Calculated properties

## monoclinic Cd$_{3}$In$_{2}$GeO$_{8}$ (Cm, no. 8)
SevenNet-0+D3(BJ) (machine-learned potential) results
remark: without LO-TO splitting
highest Γ-point phonon frequency: 710 cm^-1

## wurtzite AlN (P63mc), +2% uniaxial strain along [11-20], other dimensions held
LDA results
remark: without LO-TO splitting
highest Γ-point phonon frequency: 718 cm^-1
lab value: AlN (F-43m): highest zone-centre phonon 646 cm⁻¹ (film, infrared spectroscopic ellipsometry)

## La2GeSiO7 (Cm)
SevenNet-l3i5 (machine-learned potential) results
remark: without LO-TO splitting
highest Γ-point phonon frequency: 932 cm^-1

## tetragonal YNbCu$_{2}$Si$_{4}$ (P4mm, no. 99)
PET-MAD-S 1.6 (machine-learned potential) results
remark: without LO-TO splitting
highest Γ-point phonon frequency: 357 cm^-1

## tetragonal BaCd$_{2}$PAs (P4mm, no. 99)
PBE results
remark: without LO-TO splitting
highest Γ-point phonon frequency: 267 cm^-1

## hexagonal Re (rhenium) (P6$_{3}$/mmc, no. 194), +3% axial strain along [0001] at fixed cross-section
EAM (force field) results
remark: without LO-TO splitting
highest Γ-point phonon frequency: 229 cm^-1

## hexagonal gallium nitride, +1.5% (0001) biaxial strain, out-of-plane dimension fixed
r2SCAN+D3(BJ)-ATM results
remark: without LO-TO splitting
highest Γ-point phonon frequency: 682 cm^-1
lab value: unstrained GaN (P63mc): highest zone-centre phonon 692 cm⁻¹ (300 K, inelastic x-ray scattering)

## antifluorite lithium oxide
SevenNet-l3i5 (machine-learned potential) results
remark: without LO-TO splitting
highest Γ-point phonon frequency: 499 cm^-1
lab value: highest zone-centre phonon 520 cm⁻¹ (antifluorite, powder, Raman spectroscopy)

## hexagonal Mg$_{3}$BiPAs$_{2}$ (P-6m2, no. 187)
r2SCAN results
remark: without LO-TO splitting
highest Γ-point phonon frequency: 427 cm^-1

## cubic cesium lead bromide
PBE results
remark: without LO-TO splitting
highest Γ-point phonon frequency: 79 cm^-1

## B2 ruthenium aluminide, +1% equibiaxial strain in (001)
PBEsol results
remark: without LO-TO splitting
highest Γ-point phonon frequency: 317 cm^-1

## cubic TiSiO$_{4}$ (titanium orthosilicate) (F-43m, no. 216), I-4 symmetry prior to optimization
PBEsol results
remark: without LO-TO splitting
highest Γ-point phonon frequency: 1071 cm^-1

## trigonal PbGe (P-3m1, no. 164)
PET-MAD-S 1.6 (machine-learned potential) results
remark: without LO-TO splitting
highest Γ-point phonon frequency: 272 cm^-1

## rhombohedral Sn$_{2}$SSe (R-3m, no. 166)
MACE-MPA-0 (machine-learned potential) results
remark: without LO-TO splitting
highest Γ-point phonon frequency: 181 cm^-1

## In3GaSe3S (P3m1), -1.6% biaxial strain in the (0001) plane
PBE+D3(BJ) results
remark: without LO-TO splitting
highest Γ-point phonon frequency: 287 cm^-1

## cubic MnZn (Pm-3m, no. 221)
PBE results
remark: not the ground state; without LO-TO splitting
highest Γ-point phonon frequency: 232 cm^-1

## trigonal AlBNP (P3m1, no. 156), -3% equibiaxial strain in (0001)
PBEsol results
remark: without LO-TO splitting
highest Γ-point phonon frequency: 886 cm^-1

## orthorhombic BaSrZr$_{2}$O$_{6}$ (Imm2, no. 44)
PBEsol results
remark: without LO-TO splitting
highest Γ-point phonon frequency: 785 cm^-1

## tetragonal bismuth oxychloride (P4/nmm, no. 129), under 6 GPa
PBE+D3(BJ) results
remark: without LO-TO splitting
highest Γ-point phonon frequency: 483 cm^-1

## tetragonal Ba$_{2}$LaNa$_{3}$O$_{6}$ (P4/mmm, no. 123)
MACE-MPA-0 (machine-learned potential) results
remark: without LO-TO splitting
highest Γ-point phonon frequency: 563 cm^-1

## tetragonal HfSi$_{5}$N$_{8}$ (I-4, no. 82)
GFN1-xTB (tight binding) results
remark: without LO-TO splitting
highest Γ-point phonon frequency: 855 cm^-1

## tetragonal CoPtCu (I4mm, no. 107)
MACE-MPA-0 (machine-learned potential) results
remark: without LO-TO splitting
highest Γ-point phonon frequency: 227 cm^-1

## cubic InTe (indium monotelluride) (Fm-3m, no. 225), -1% equibiaxial strain in (001)
PBE results
remark: without LO-TO splitting
highest Γ-point phonon frequency: 88 cm^-1

## MoSi2-type Hf$_{2}$Cu (I4/mmm, no. 139), -0.8% equibiaxial strain in (001)
SevenNet-l3i5 (machine-learned potential) results
remark: without LO-TO splitting
highest Γ-point phonon frequency: 156 cm^-1

## monoclinic In$_{4}$SeS$_{3}$ (Pm, no. 6)
PET-OMat-S (machine-learned potential) results
remark: doubtful: it relaxed to a cell whose proportions differ from the given one's by over 8%; without LO-TO splitting
highest Γ-point phonon frequency: 308 cm^-1

## Heusler TiNi$_{2}$Al
LDA results
remark: without LO-TO splitting
highest Γ-point phonon frequency: 336 cm^-1

## galena (lead sulfide), -0.75% equibiaxial strain in (001)
PET-OMat-S (machine-learned potential) results
remark: without LO-TO splitting
highest Γ-point phonon frequency: 59 cm^-1
lab value: unstrained PbS (Fm-3m): highest zone-centre phonon 65 cm⁻¹ (at 300 K)

## LiCu7O4 (C2/m)
MACE-MPA-0 (machine-learned potential) results
remark: without LO-TO splitting
highest Γ-point phonon frequency: 723 cm^-1

## orthorhombic ZrMoCu$_{6}$ (Pmm2, no. 25)
EAM (force field) results
remark: without LO-TO splitting
highest Γ-point phonon frequency: 278 cm^-1

## tetragonal CaMnPb (P4/nmm, no. 129)
LDA results
remark: not the ground state; without LO-TO splitting
highest Γ-point phonon frequency: 198 cm^-1

## CaNbAsO6 (P312), on the lattice of PbNbAsO6
PBE results
remark: without LO-TO splitting
highest Γ-point phonon frequency: 682 cm^-1

## tetragonal SrAl$_{4}$ (I4/mmm, no. 139), +0.8% equibiaxial strain in (100)
PBEsol results
remark: without LO-TO splitting
highest Γ-point phonon frequency: 363 cm^-1